{"formula": "InGaAl2O6", "sg": "R3", "case": "+1.5% uniaxial strain along [11-20]", "xc": "HSE06@PBE", "calculated band gap [eV]": 4.39}
{"formula": "geikielite (MgTiO3)", "sg": "R-3", "case": "+2% biaxial strain in the (0001) plane", "xc": "GW (G0W0 from PBE)", "calculated band gap [eV]": 5.39, "expt.": "unstrained MgTiO3 (geikielite, R-3): band gap 3.7 eV"}
{"formula": "BaSrZr2O6", "sg": "P4/mmm", "case": "under 6 GPa pressure", "xc": "HSE06@PBE", "calculated band gap [eV]": 5.23}
{"formula": "LiGa3", "sg": "Pm-3m", "case": "cell parameters taken from LiAl3", "xc": "r2SCAN+D3(BJ)-ATM", "calculated band gap [eV]": 0.00}
{"formula": "LuBiAl2O6", "sg": "R3", "case": "+2.4% (0001) biaxial strain", "xc": "GGA-PBE", "calculated band gap [eV]": 2.85}
{"formula": "B8 BeS", "xc": "HSE06@PBE", "calculated band gap [eV]": 2.32, "expt.": "BeS (F-43m): band gap 5.5 eV"}
{"formula": "YScO3", "sg": "R-3", "xc": "PBE0", "calculated band gap [eV]": 6.97, "expt.": "YScO3 (phase not stated): band gap 5.8 eV (film, co-sputtered on Ge)"}
{"formula": "CaCl2", "case": "sheet", "xc": "GGA-PBE", "calculated band gap [eV]": 5.87}
{"formula": "Li3VNi3O8", "sg": "R-3m", "xc": "GGA-PBE", "calculated band gap [eV]": 0.00}
{"formula": "InSe", "case": "atomically thin sheet, -0.75% in-plane biaxial strain", "xc": "HSE06@PBE", "calculated band gap [eV]": 2.56}
{"formula": "Al2SeS", "sg": "P-6m2", "case": "ordered P-6m2 structure with 0% unlike-atom pairs", "xc": "r2SCAN+D4", "calculated band gap [eV]": 1.52}
{"formula": "rutile SnO2", "case": "uniaxially strained by +3% along [001]", "xc": "GGA-PBE", "calculated band gap [eV]": 0.42, "expt.": "unstrained SnO2 (P42/mnm): band gap 3.5 eV (approximate)"}
{"formula": "hexagonal close-packed Li", "case": "+3.6% (11-20) biaxial strain", "xc": "optB88-vdW", "calculated band gap [eV]": 0.00, "expt.": "unstrained Li (bcc, Im-3m): band gap 0 eV (a metal, no gap)"}
{"formula": "WMo6C7", "sg": "Cm", "case": "+2% (100) biaxial strain", "xc": "revPBE", "calculated band gap [eV]": 0.00}
{"formula": "RbCl", "sg": "Pm-3m", "case": "uniaxially strained by +2.4% along [110]", "xc": "LDA (VWN)", "calculated band gap [eV]": 4.62, "expt.": "unstrained RbCl (Fm-3m): band gap 8.29 eV"}
{"formula": "β-SnSe", "sg": "Cmcm", "case": "-1% biaxial strain in the (010) plane", "xc": "rev-vdW-DF2", "remark": "doubtful: the gap is so narrow that the bands may be crossed or inverted", "calculated band gap [eV]": 0.05, "expt.": "unstrained SnSe (Pnma): band gap 0.9 eV (approximate)"}
{"formula": "GaB3N4", "sg": "Imm2", "case": "under 3 GPa pressure", "xc": "DFT-LDA", "calculated band gap [eV]": 1.06}
{"formula": "Mo2Se3Te", "sg": "P3m1", "xc": "GW (G0W0 from LDA)", "remark": "doubtful", "calculated band gap [eV]": 0.72, "expt.": "Mo2Se3Te (alloy, P63/mmc): optical gap 1.42 eV (1 layer, photoluminescence peak)"}
{"formula": "W3MoO12", "sg": "I4mm", "case": "-0.75% biaxial strain in the (100) plane", "xc": "GGA-PBEsol", "calculated band gap [eV]": 0.35}
{"formula": "cubic ReO3", "sg": "Pm-3m", "xc": "WC", "calculated band gap [eV]": 0.00, "expt.": "band gap 0 eV (a metal, no gap)"}
{"formula": "In2Ga3Sb5", "sg": "C2", "xc": "GGA-PBE", "calculated band gap [eV]": 0.00, "expt.": "Ga0.6In0.4Sb (alloy, F-43m): band gap 0.4 eV (polycrystal, 300 K, electrical and optical)"}
{"formula": "PbSnSe2", "sg": "R-3m", "case": "+3.6% uniaxial strain along [11-20], other dimensions held", "xc": "r²SCAN", "remark": "doubtful: the gap is so narrow that the bands may be crossed or inverted", "calculated band gap [eV]": 0.04}
{"formula": "Rb4HCl3", "sg": "P4/mmm", "case": "-1.5% biaxial strain in the (100) plane", "xc": "PBE0@PBE", "calculated band gap [eV]": 5.09}
{"formula": "ScGaN2", "sg": "P3m1", "xc": "DFT-LDA", "calculated band gap [eV]": 2.41}
{"formula": "Hf2GeSiO8", "sg": "I-4", "xc": "HSE06@PBE", "calculated band gap [eV]": 6.43}
{"formula": "AgIn2Sn2", "sg": "I4mm", "case": "-2.25% (001) biaxial strain", "xc": "GGA-PBEsol", "calculated band gap [eV]": 0.00}
{"formula": "Ge2S3Se", "case": "atomically thin sheet, cell parameters taken from Sn2S3Se", "xc": "GGA-PBE", "calculated band gap [eV]": 0.53}
{"formula": "PbMgS2", "sg": "P-6m2", "xc": "HSE", "calculated band gap [eV]": 0.00}
{"formula": "HfTiO4", "sg": "Cm", "xc": "PBE0", "calculated band gap [eV]": 5.47, "expt.": "HfTiO4 (orthorhombic, Pbcn): optical gap 3.42 eV (film, annealed, indirect allowed transition, XPS Hf:Ti 0.38:0.62, optical absorption)"}
{"formula": "GaAlN2", "sg": "P3m1", "case": "P3m1 order with 50% unlike pairs", "xc": "GGA-PBE", "calculated band gap [eV]": 2.70}
{"formula": "SiC", "sg": "P63/mmc", "xc": "GFN1-xTB (tight binding)", "calculated band gap [eV]": 1.67, "expt.": "SiC (8H, P63mc): band gap 2.86 eV (indirect, exciton gap)"}
{"formula": "InSc3O6", "sg": "R-3", "xc": "HSE", "calculated band gap [eV]": 5.41}